First-principles data

crystal, space group, system, functional, remark, result, experiment
CdSe3Zn2, "P3m1, no. 156", -, HSE06, -, theoretical smallest direct gap 1.580 eV, -
Al2C2NbZr3, "P-6m2, no. 187", -, WC, doubtful: it includes the strain energy of another functional's geometry, formation energy -0.7 eV per atom, -
C2O4Pt, "P2_1/c, no. 14", -, PBEsol, -, density 4.866 g/cm³; mean distance to the nearest neighbour 1.378 Å; mean distance from the Pt site to its 6 nearest neighbours 2.248 Å, -
Ag4CoCu3, "P3m1, no. 156", -, MACE-MPA-0 (machine-learned potential), -, elastic constant C44 27.95 GPa; Poisson's ratio (Hill average) 0.350; longitudinal speed of sound in a polycrystal 4.041 km/s; transverse speed of sound in a polycrystal 1.940 km/s; elastic Debye temperature 262.7 K, -
AsSe, "Cmc2_1, no. 36", at 4.5 GPa, vdW-DF-C09, -, volume 21 Å³ per atom, AsSe (P21/c) at ambient pressure: volume 26.63 Å³/atom (diffraction)
NTi2Zn, "P6_3/mmc, no. 194", -, r2SCAN, -, formation energy -1.1 eV per atom, -
C14H12N2O4, P-1, +0.8% biaxial strain in the (001) plane, PET-OMAD-S+D3(BJ) (machine-learned potential), -, "energy relative to the unstrained cell 0.060 meV/atom; mean in-plane stress, positive in tension 0.095 GPa", -
PtNiAl2, I-4m2, -, SevenNet-0 (machine-learned potential), -, volume 14 Å³ per atom, -
delafossite CuO2Sc, "R-3m, no. 166", -, r2SCAN, -, bulk modulus 149 GPa, -
PS2, "C2/m, no. 12", on the lattice of AsS2, LDA, -, theoretical band gap 0.6 eV, -
rhombohedral S, -, "+2.25% biaxial strain in the (0001) plane, other dimensions held", LDA, -, "hole mass (harmonic mean over directions) 1.981 m_e; energy relative to the unstrained cell 3.513 meV/atom; mean in-plane stress, positive in tension 1.230 GPa", -
AgO3Y, "R-3c, no. 167", -, LDA, -, density of states within about 0.2 eV of the Fermi level 0.205 states/eV per atom, -
CoMgNi3O8, "R-3m, no. 166", -3% biaxial strain in the (11-20) plane, HSE06, -, theoretical band gap 0.0 eV, -
Sb5Se2, "I4/mmm, no. 139", -, optPBE-vdW, doubtful, density of states within about 0.2 eV of the Fermi level 0.553 states/eV per atom, -
ordered CrAl0.5In0.5Se3, "Cm, no. 8", spins ferromagnetic, TM, doubtful: it includes the strain energy of another functional's geometry, formation energy -0.6 eV per atom, -
Co2Si2Ti, "I4/mmm, no. 139", -, r2SCAN, -, density 5.868 g/cm³; mean distance to the nearest neighbour 2.321 Å; lattice constant a 3.627 Å; lattice constant c 9.549 Å; mean distance from the Ti site to its 16 nearest neighbours 2.903 Å, -
Pd8In, I4/mmm, -, HSE06, -, density of states within about 0.2 eV of the Fermi level 0.725 states/eV per atom, -
CdGeLi2S3Te, "Cm, no. 8", -, HSE06, -, theoretical band gap 2.4 eV, -
orthorhombic LaO4Ta, -, +3% uniaxial strain along [100], r2SCAN+rVV10, doubtful, hole mass (harmonic mean over directions) 2.559 m_e, -
CrN4Ta4W3, "I4mm, no. 107", +3% biaxial strain in the (001) plane, MACE-MPA-0 (machine-learned potential), -, "energy relative to the unstrained cell 31.96 meV/atom; mean in-plane stress, positive in tension 13.44 GPa", -
BaCu2Ga, "R-3m, no. 166", -, r2SCAN, -, density of states within about 0.2 eV of the Fermi level 0.476 states/eV per atom; mean Fermi velocity 6.018 10⁵ m/s, -
Ge2La3Pd2, "Immm, no. 71", -, vdW-DF-cx, doubtful: it includes the strain energy of another functional's geometry, formation energy -0.8 eV per atom, -
Ag3Co3Al, R3m, spins ferromagnetic, v2-sregTM, -, magnetic moment 0.6 μB per atom, -
Cd4Zn4Se7Te, Pmm2, +4.5% shear strain between [001] and [100], r2SCAN, -, hole mass (harmonic mean over directions) 0.284 m_e; energy relative to the unstrained cell 4.653 meV/atom; shear stress 1.248 GPa, -
MnTe2, R-3m, -, r2SCAN+rVV10, -, volume 27 Å³ per atom, MnTe2 (Pa-3): volume 27.89 Å³/atom (diffraction)
Cu2IrNi, "I4/mmm, no. 139", -2.4% biaxial strain in the (100) plane, PET-OMat-S (machine-learned potential), -, volume 12 Å³ per atom, -
Ba2NiO6U, "Fm-3m, no. 225", -, HSE06, -, volume 14 Å³ per atom, -
NbFeIrNi, Pmmm, -, LDA, -, magnetic moment 0.4 μB per atom, -
GeMg2O4, "I-42d, no. 122", "+3% biaxial strain in the (001) plane, other dimensions held", rigid-ion Morse (force field), -, "energy relative to the unstrained cell 13.54 meV/atom; mean in-plane stress, positive in tension 5.585 GPa", -
Au2CuIn2Pd, "P3m1, no. 156", -, r2SCAN, -, density of states within about 0.2 eV of the Fermi level 0.242 states/eV per atom, -
Ta6W, "I4/mmm, no. 139", -, PBEsol, -, density of states within about 0.2 eV of the Fermi level 1.152 states/eV per atom, -
Ca2SnZn, "Fm-3m, no. 225", on the lattice of Ca2HgSn, LDA, doubtful: so small a gap may close between the k-points, theoretical band gap 0.1 eV, -